Calculated properties

- Ca1 Sb2 Zn2 (Amm2), (110)-oriented surface, 12.2 Å slab: HSE (remark: doubtful: the cells may differ in a second way, such as a distortion that only some of them made, so their differences needn't come from the stated change) electron affinity 3.5 eV
- Mg1 Te3 Zn2 (C222$_{1}$), (110)-oriented surface, 11.8 Å slab: HLE16 electron affinity 4.4 eV
- TlCuZrSe3 (Cmcm), (110) surface, 7.4 Å film: DFT-LDA electron affinity 4.2 eV
- Ba1 Pd2 Sb2 Zr1 (P-3m1), (11-20)-oriented surface, 4.6 Å slab: HSE electron affinity 3.5 eV
- gadolinium disulfide (P2$_{1}$/c), (001)-oriented surface, 3.9 Å slab: HSE electron affinity 3.4 eV
- As1 Au2 Rb1 S4 (I222), (001)-oriented surface, 8.6 Å slab: HISS electron affinity 3.3 eV
- strontium trisulfide, (100) slab, ≈13-Å-thick layer: GGA-PBEsol electron affinity 4.0 eV
- SrCaI4 (P2/m), sheet, 1 layer: rev-vdW-DF2 electron affinity 2.9 eV
- Li6NCl3 (P-3m1), (11-20) surface, 5.4 Å film: r²SCAN electron affinity 1.3 eV
- WMoS3Se (Pmn21), sheet, 3 layers: HSE06+D3 (remark: doubtful) electron affinity 4.7 eV
- As1 Cu1 F5 (C2/c), 2D form, 1 monolayer: HLE16 (remark: not the ground state) electron affinity 10.4 eV
- 2H-tungsten(IV) sulfide, 2D form, 2-layer-thick film: HSE06@PBE electron affinity 3.5 eV [experimental value: WS2 (R3m): electron affinity = 3.62 eV (film, 1 layer, inverse photoemission with UPS)]
- Hf3 S2 Se1 Te3, neutral antisite selenium on the tellurium sublattice in a sheet, calculated in a cell of 36 atoms: r²SCAN electron affinity 4.7 eV
- Al2 As5 Ga1 In2 (Imm2), (010)-oriented surface, 4.1 Å slab: DFT-LDA electron affinity 3.9 eV
- Ag2 Be1 S4 Sn1 (I-4), (100)-oriented surface, 11.3 Å slab: GGA-PBEsol electron affinity 4.1 eV
- Ag1 H1 S1 (Aem2), 2D form, 4-layer-thick film: HISS electron affinity 3.3 eV